DFT results

HSE06 run on V4HfTiO10 in Amm2, orthorhombic finished: calculated largest Eg near the Fermi energy = 2.145 eV, calculated ε(lowest unoccupied) − ε(highest occupied) = 2.145 eV, max. atomic spin moment ms = 1.645 Bohr magnetons
PBEsol+D3(BJ) run on Na3GaF6 in R-3, Pb substituting for Ga, 1 in 4 finished: calculated largest Eg near the Fermi energy = 3.195 eV, calculated ε(lowest unoccupied) − ε(highest occupied) = 0.223 eV
HSE06 run on Cd8Se7Te in Pm, monoclinic, neutral missing Se atom (site 2 of 5), 32-atom cell finished: calculated largest Eg near the Fermi energy = 2.041 eV, calculated ε(lowest unoccupied) − ε(highest occupied) = 2.041 eV
r2SCAN+rVV10 run on γ-germanium nitride in Fd-3m, cubic, substitutional Na impurity at the Ge site (6-fold site), 1 in 12 finished: calculated largest Eg near the Fermi energy = 0.813 eV, calculated ε(lowest unoccupied) − ε(highest occupied) = 0.000 eV
HSE06 run on LaTaN2O in Pmc21, orthorhombic, substitutional Zr impurity at the La site (8-fold site), 1 in 8 finished: calculated largest Eg near the Fermi energy = 1.837 eV, calculated ε(lowest unoccupied) − ε(highest occupied) = 0.000 eV [experiment: undoped LaTaN2O (alloy, C2/m): band gap = 1.9 eV (optical measurement)]
DD-r2SCANH run on pyrite-type SiN2, substitutional Se impurity at the Si site, 1 in 16 finished: calculated largest Eg near the Fermi energy = 3.737 eV, calculated ε(lowest unoccupied) − ε(highest occupied) = 3.737 eV
PBEsol run on scheelite-type barium tungstate in I41/a, tetragonal, substitutional Se impurity at the O site, 6.25% Se (remark: doubtful: the cell isn't fully relaxed) finished: calculated largest Eg near the Fermi energy = 3.008 eV, calculated ε(lowest unoccupied) − ε(highest occupied) = 3.008 eV
B3PW91 run on chalcopyrite magnesium germanium phosphide, substitutional Bi impurity at the P site, 12.5% Bi finished: calculated largest Eg near the Fermi energy = 2.142 eV, calculated ε(lowest unoccupied) − ε(highest occupied) = 2.142 eV [experiment: undoped MgGeP2 (sphalerite, F-43m): band gap = 2.0 eV]
evGW0@PBEsol run on CaPb2SnTe4 in P2/m, monoclinic, neutral missing Te atom (next to 1 Ca, 3 Pb and 2 Sn), 32-atom cell finished: calculated largest Eg near the Fermi energy = 0.937 eV, calculated ε(lowest unoccupied) − ε(highest occupied) = 0.937 eV
HSE06 run on Sr4GeS5 in I4, neutral S vacancy (5-fold site), 40-atom cell finished: calculated largest Eg near the Fermi energy = 1.575 eV, calculated ε(lowest unoccupied) − ε(highest occupied) = 1.575 eV
r2SCAN+D3(BJ) run on SiSSe in Cmmm, orthorhombic, substitutional I impurity at the Se site, 1 in 16 finished: calculated largest Eg near the Fermi energy = 2.199 eV, calculated ε(lowest unoccupied) − ε(highest occupied) = 0.000 eV
HSE06 run on Cd4Zn3S6Se in R3m, rhombohedral finished: calculated largest Eg near the Fermi energy = 1.723 eV, calculated ε(lowest unoccupied) − ε(highest occupied) = 1.723 eV
HSE06 run on Cs2MoCl4Br2 in I4/mmm (remark: doubtful) finished: calculated largest Eg near the Fermi energy = 1.405 eV
r2SCAN0 run on Al4PAs3 in P-4m2, tetragonal, substitutional Si impurity at the P site, 1 in 4 finished: calculated largest Eg near the Fermi energy = 1.592 eV, calculated ε(lowest unoccupied) − ε(highest occupied) = 0.000 eV, max. atomic spin moment ms = 0.260 Bohr magnetons
HSE06 run on silica in C2/m, monoclinic, substitutional Se impurity at the O site (site 2 of 8), 1 in 24 finished: calculated largest Eg near the Fermi energy = 5.335 eV, calculated ε(lowest unoccupied) − ε(highest occupied) = 5.335 eV [experiment: undoped SiO2 (amorphous, fused silica): band gap = 8.9 eV]
HSE06 run on YScIn2N4 in I4/mmm, tetragonal finished: calculated largest Eg near the Fermi energy = 0.904 eV, calculated ε(lowest unoccupied) − ε(highest occupied) = 0.904 eV
HSE06 run on Cd2Zn4S5Se in Cm, monoclinic finished: calculated largest Eg near the Fermi energy = 1.650 eV, calculated ε(lowest unoccupied) − ε(highest occupied) = 1.650 eV
r2SCAN0 run on CdZn2SeTe2 in I-4m2, neutral Se vacancy, 30-atom cell finished: calculated largest Eg near the Fermi energy = 3.132 eV, calculated ε(lowest unoccupied) − ε(highest occupied) = 3.132 eV
DD-RSH-CAM run on CsFeI4 in P21/c, Se substituting for I (site 4 of 4), 1 in 16 (remark: not the ground state) finished: calculated largest Eg near the Fermi energy = 2.328 eV, calculated ε(lowest unoccupied) − ε(highest occupied) = 2.328 eV, total magnetic moment per cell = 19 Bohr magnetons, max. atomic spin moment ms = 4.285 Bohr magnetons
r2SCAN+rVV10 run on CdZn5SSe5 in P3m1, trigonal, substitutional Ga impurity at the Zn site (site 1 of 5), 1 in 15 (remark: doubtful: the moment doesn't fit the electron count, so bands are partly filled on this k-mesh) finished: calculated largest Eg near the Fermi energy = 1.268 eV, calculated ε(lowest unoccupied) − ε(highest occupied) = 0.000 eV
HSE06 run on Mg3CdSe4 in P-43m finished: calculated largest Eg near the Fermi energy = 2.975 eV, calculated ε(lowest unoccupied) − ε(highest occupied) = 2.975 eV
PBEsol run on 6H-Ba4Ta2O9 in P63/m, hexagonal, substitutional In impurity at the Ta site, 1 in 4 finished: calculated largest Eg near the Fermi energy = 3.734 eV, calculated ε(lowest unoccupied) − ε(highest occupied) = 0.000 eV
HSE06 run on Ta2O5 in Cmmm, Pd substituting for Ta, 25% Pd finished: calculated largest Eg near the Fermi energy = 1.029 eV, calculated ε(lowest unoccupied) − ε(highest occupied) = 0.462 eV, total magnetic moment per cell = 1 Bohr magnetons, max. atomic spin moment ms = 0.320 Bohr magnetons [experiment: undoped Ta2O5 (orthorhombic): band gap = 4.1 eV]
HSE06 run on black zinc diphosphide, substitutional Au impurity at the Zn site (site 2 of 2), 1 in 16 finished: calculated largest Eg near the Fermi energy = 1.291 eV, calculated ε(lowest unoccupied) − ε(highest occupied) = 0.000 eV [experiment: undoped ZnP2 (black modification (type 2), P21/c): band gap = 1.6 eV (single crystal, 2 K, from D exciton series, E perpendicular to c)]
HSE06 run on ε-molybdenum trioxide, substitutional Se impurity at the Mo site, 12.5% Se finished: calculated largest Eg near the Fermi energy = 3.126 eV, calculated ε(lowest unoccupied) − ε(highest occupied) = 3.126 eV [experiment: undoped MoO3 (orthorhombic alpha-MoO3, Pnma): band gap = 3.2 eV]
mBEEF run on stannite-type Cu2ZnGeTe4 finished: calculated largest Eg near the Fermi energy = 0.324 eV, calculated ε(lowest unoccupied) − ε(highest occupied) = 0.000 eV
SCAN run on Sr2TlSbO6 in R-3, rhombohedral finished: calculated largest Eg near the Fermi energy = 1.457 eV, calculated ε(lowest unoccupied) − ε(highest occupied) = 1.457 eV
HSE06 run on calcium nitride in C2/m, monoclinic, substitutional C impurity at the N site (site 2 of 3), 1 in 12 finished: calculated largest Eg near the Fermi energy = 1.551 eV, calculated ε(lowest unoccupied) − ε(highest occupied) = 1.551 eV, total magnetic moment per cell = 1 Bohr magnetons [experiment: undoped Ca3N2 (α, anti-bixbyite, Ia-3): band gap = 1.55 eV]
DD-PBE0 run on AgVF6 in P42/mcm finished: calculated largest Eg near the Fermi energy = 3.252 eV, calculated ε(lowest unoccupied) − ε(highest occupied) = 3.252 eV
DD-PBE0 run on Rb3NaMo2O8 in P-3m1, trigonal, substitutional Ta impurity at the Mo site, 1 in 6 finished: calculated largest Eg near the Fermi energy = 4.950 eV, calculated ε(lowest unoccupied) − ε(highest occupied) = 2.514 eV, total magnetic moment per cell = 1 Bohr magnetons, max. atomic spin moment ms = 0.364 Bohr magnetons [experiment: undoped Rb3NaMo2O8 (P-3m1): optical gap = 4.84 eV (UV-vis-NIR diffuse reflectance edge)]
r2SCAN run on In2Al3P5 in Cm, Ga substituting for Al (site 2 of 3), 1 in 9 finished: calculated largest Eg near the Fermi energy = 1.865 eV, calculated ε(lowest unoccupied) − ε(highest occupied) = 1.865 eV
PBEsol0 run on LiCoPO4 in C2/c finished: calculated largest Eg near the Fermi energy = 4.997 eV, calculated ε(lowest unoccupied) − ε(highest occupied) = 4.997 eV, max. atomic spin moment ms = 2.698 Bohr magnetons [experiment: LiCoPO4 (Pnma): optical gap = 4.6 eV (powder, main absorption edge in diffuse reflectance); LiCoPO4 (olivine, orthorhombic, Pnma): ordered moment = 3.54 μB (single crystal, for Co, 2 K, single-crystal neutron diffraction)]